Crystal & Symmetry & measured & Functional & Result \\
\hline
CoFe & Cmmm & CoFe (Pm-3m): volume 11.66 Å³/atom (diffraction) & rSCAN & cell volume per atom 11.3 A^3/atom \\
C$_3$CrMoTa & P3m1, No. 156 & - & GGA-PBE & net magnetic moment μ 0.27 μB/atom \\